Calculated properties

1. ordered PbSe0.5Te0.5 in Pmm2, +1.6% uniaxial deformation along [010]: LDA lowest zone-center optical phonon frequency (negative if imaginary) -49.23 cm-1
2. Ni2AuGa in Fm-3m: LDA lowest zone-center optical phonon frequency (negative if imaginary) 155.9 cm-1
3. Pb3Sn2Se2Te3 in R3m, [1-100] axis strained by -2.4%, remaining dimensions unchanged: PBEsol lowest zone-center optical phonon frequency (negative if imaginary) 34.86 cm-1
4. Sn4AuAgMg2Ba4 in Imm2: r2SCAN lowest zone-center optical phonon frequency (negative if imaginary) 42.90 cm-1
5. MgAgSr2 in P4/mmm: SG4 lowest zone-center optical phonon frequency (negative if imaginary) 72.36 cm-1
6. alpha-germanium selenide: r²SCAN+rVV10 lowest zone-center optical phonon frequency (negative if imaginary) 33.43 cm-1
7. ordered NaGaS1.5Se0.5 in C2: HSE06 lowest zone-center optical phonon frequency (negative if imaginary) 76.82 cm-1
8. Ag2Au3 in I4/mmm: EAM (force field) lowest zone-center optical phonon frequency (negative if imaginary) 46.81 cm-1
9. α-Ga2O3 in R-3c, +4.5% uniaxial strain along [1-100], other dimensions held: PBEsol lowest zone-center optical phonon frequency (negative if imaginary) 135.5 cm-1, average high-frequency dielectric constant 4.665, directionally averaged long-wavelength refractive index 2.160; vs experiment: Ga2O3 (R-3c): refractive index = 2.01 (film, 269 nm, at 633 nm, spectroscopic ellipsometry); unstrained Ga2O3 (α, corundum, R-3c): electronic permittivity = 3.69
10. GaNb4Si in I422, lattice parameters set to Zr4GaSi values: HSE06 lowest zone-center optical phonon frequency (negative if imaginary) 84.71 cm-1
11. MnCuAs in P4/nmm, -1% (001) biaxial strain: CHGNet 0.3.0 (machine-learned potential) (remark: not the ground state) lowest zone-center optical phonon frequency (negative if imaginary) 57.52 cm-1
12. GaCd2LiO4 in I-42m: MACE-MPA-0 (machine-learned potential) lowest zone-center optical phonon frequency (negative if imaginary) 99.93 cm-1
13. ScBaGeF in P4/nmm, +2% (110) biaxial strain: PBEsol lowest zone-center optical phonon frequency (negative if imaginary) 45.86 cm-1
14. ZrRb2ClI3Br2 in Cm, +3% uniaxial deformation along [001]: r2SCAN lowest zone-center optical phonon frequency (negative if imaginary) 16.64 cm-1, average high-frequency dielectric constant 3.411, directionally averaged long-wavelength refractive index 1.847
15. Sc4C2SbTe in P-6m2: PBEsol lowest zone-center optical phonon frequency (negative if imaginary) 66.38 cm-1, phonon-limited basal-plane resistivity at 300 K 20.49 μΩ·cm, electron-phonon coupling strength λ 0.313, electronic mean free path at T = 300 K 7.646 nm
16. SrCuO2 in Cmcm: PET-OMAD-S (machine-learned potential) lowest zone-center optical phonon frequency (negative if imaginary) 84.50 cm-1
17. ordered In0.5Al0.25Ga0.25As0.5Sb0.5 in Pm, +3% (001) biaxial strain: r2SCAN lowest zone-center optical phonon frequency (negative if imaginary) 45.93 cm-1
18. CdSr2AsSb in Cmc21, biaxially strained by +1.5% in the (010) plane, cell otherwise fixed: PBEsol lowest zone-center optical phonon frequency (negative if imaginary) 49.34 cm-1
19. K2YBiS4 in P2/m, +2.25% uniaxial strain along [100]: r2SCAN lowest zone-center optical phonon frequency (negative if imaginary) 52.97 cm-1
20. SnLa3O in Pm-3m, +1.6% (001) biaxial strain: r2SCAN lowest zone-center optical phonon frequency (negative if imaginary) 89.29 cm-1
21. InAu2Sb in Pm: r2SCAN lowest zone-center optical phonon frequency (negative if imaginary) 29.82 cm-1
22. IrCu2 in Cmcm: MACE-MPA-0 (machine-learned potential) lowest zone-center optical phonon frequency (negative if imaginary) 83.58 cm-1
23. Ir2VTaO8 in Immm, -1% (001) biaxial strain: PET-OMat-S (machine-learned potential) lowest zone-center optical phonon frequency (negative if imaginary) 111.6 cm-1
24. silicon disulfide in Pna21: r2SCAN lowest zone-center optical phonon frequency (negative if imaginary) 95.18 cm-1, average lattice thermal conductivity at 300 K 7.256 W/(m K), direction-averaged lattice contribution to the thermal conductivity at 300 K with every element isotopically pure 7.335 W/(m K)
25. GaTaTiC in P-3m1: HSE06 lowest zone-center optical phonon frequency (negative if imaginary) 79.59 cm-1
26. ilmenite-type magnesium metagermanate in R-3: PBEsol lowest zone-center optical phonon frequency (negative if imaginary) 197.1 cm-1
27. Ga3ZnTi3Ge2 in P-62m: MACE-MPA-0 (machine-learned potential) lowest zone-center optical phonon frequency (negative if imaginary) 77.98 cm-1
28. BaGa3In in I4mm: r2SCAN lowest zone-center optical phonon frequency (negative if imaginary) 44.19 cm-1
29. L12 Ir3Ti, external pressure of 20 GPa: r2SCAN lowest zone-center optical phonon frequency (negative if imaginary) 147.9 cm-1
30. Sn5PbS6 in C2/m: PBEsol lowest zone-center optical phonon frequency (negative if imaginary) -59.14 cm-1
31. ordered NaInTe0.5Se1.5 in C2: MACE-MPA-0 (machine-learned potential) lowest zone-center optical phonon frequency (negative if imaginary) 42.66 cm-1
32. AgAlS2 in Pna21, at 4 GPa: r²SCAN+D4 lowest zone-center optical phonon frequency (negative if imaginary) 31.79 cm-1, average high-frequency dielectric constant 5.375, directionally averaged long-wavelength refractive index 2.318; vs experiment: AgAlS2 (chalcopyrite, I-42d) at ambient pressure: refractive index = 2.3